americium trichloride (0001) (space group #176), 6.2-Å-thick slab; LDA+U (remark: doubtful); calculated band gap 0.00 eV
Ta2Mn3Si (space group P63/mmc), (10-10) surface, 4.2 Å film; HISS; density of states within about 0.2 eV of the Fermi level 0.424 states/eV per atom; spin polarisation near the Fermi level -35.13 %; largest spin moment on one atom 4.195 μB
intermetallic TaV₂Co₅ (100) (space group #139), 5.4-Å-thick slab; BEEF-vdW; work function 4.63 eV
intermetallic Ir₅InGa₄ (110) (space group #123), 8.5-Å-thick slab; HSE06; work function 5.01 eV
intermetallic WMo₃Cu₂Al₁₀ (space group #65), neutral Vac_{Al} (next to 6 Al, 2 Cu, 3 Mo and 1 W), 32-site supercell; HSE06; density of states within about 0.4 eV of the Fermi level 0.318 states/eV per atom
intermetallic V₂WFe (space group #225), neutral W_{Fe}, 32-site supercell; r2SCAN (remark: doubtful: the average over energy may be far from the value at the Fermi level itself, and can even change the other way); density of states within about 0.4 eV of the Fermi level 0.567 states/eV per atom
InGaBSb₃ (100) (space group #44), 8.3-Å-thick slab; PET-MAD-S 1.6 (machine-learned potential); surface energy 0.51 J/m2
Cu₂SiTe₃ (space group #43), Ge_{Si}, on 1 of 4 sublattice sites; r2SCAN; lattice constant a 8.431 Å; lattice constant b 25.24 Å; lattice constant c 11.82 Å; mean distance from the doped site to its 4 nearest neighbours 2.658 Å; change in volume per atom 0.609 %
lanthanum nitride LaN₂ (space group #15), (010) facet, 8.2-Å-thick slab; r²SCAN+SOC (remark: doubtful: it includes the strain energy of another functional's geometry); surface energy 1.10 J/m2
barium lanthanum ruthenium oxide BaLa₂RuO₆ (space group #148); N12; largest spin moment on one atom 1.423 μB
Cd₅ZnS₄Se₂ (space group #25), Al_{Cd} (next to 2 S and 2 Se), on 1 of 20 sublattice sites; r2SCAN; substitution energy 0.14 eV
HfScAl3 (space group C2); r2SCAN; density 5.465 g/cm³; mean distance to the nearest neighbour 2.729 Å; lattice constant a 13.89 Å; lattice constant b 5.549 Å; lattice constant c 9.604 Å; β of the conventional cell 90.19 °
intermetallic Sc₃RuGa₂Al₃ (101̄0) (space group #189), 22.9-Å-thick slab; r2SCAN; density of states within about 0.2 eV of the Fermi level 0.572 states/eV per atom
intermetallic PdNi₂ (space group #164); PBEsol; net moment 0.52 μB/atom
Pb₈Se₃Te₅ (space group #10); r2SCAN; lattice constant a 9.044 Å; lattice constant b 6.435 Å; lattice constant c 10.09 Å
rock-salt silver monofluoride (001), 4.9-Å-thick slab; PBEsol; mean distance to the nearest neighbour 2.450 Å; distance between the film's outermost nuclei 2.721 Å; shortest distance between two atoms 2.450 Å
bismuth triselenide (space group #167); HSE06; volume 31.5 Å³/atom; vs observed: Bi2Se3 (R-3m): volume 28.38 Å³/atom (diffraction)
tantalum gallium carbide Ta₄Ga₂C, slab model of the (100) surface, ~7 Å thick, indexed on the ordered crystal's axes; rMS-RPBEl; density of states within about 0.2 eV of the Fermi level 0.623 states/eV per atom
Heusler Co2MnGa (space group Fm-3m); r2SCAN; lattice constant a 5.679 Å; vs observed: a = 5.77 Å (L21 full Heusler, 300 K, powder XRD)
intermetallic AgCu₃Al₃ (112̄0) (space group #160), 6.9-Å-thick slab; r²SCAN+SOC; density of states within about 0.2 eV of the Fermi level 0.345 states/eV per atom
tantalum vanadium nitride Ta₈VN₉ (space group #160), two widely spaced dopants; r2SCAN; density of states within about 0.4 eV of the Fermi level 0.050 states/eV per atom
intermetallic TiNbMo₄Ru₂ (112̄0) (space group #166), 6.6-Å-thick slab; r²SCAN+D3(BJ)-ATM; density of states within about 0.2 eV of the Fermi level 1.090 states/eV per atom
ScVB4 (space group P6/mmm), (11-20) surface, 9.1 Å film; PET-OMAD-S (machine-learned potential); surface energy 3.27 J/m2
calcium rhodium antimonide Ca₂Rh₂Sb (space group #15), (100) facet, 14.4-Å-thick slab; HSE06 (remark: doubtful: it includes the strain energy of another functional's geometry); surface energy 1.10 J/m2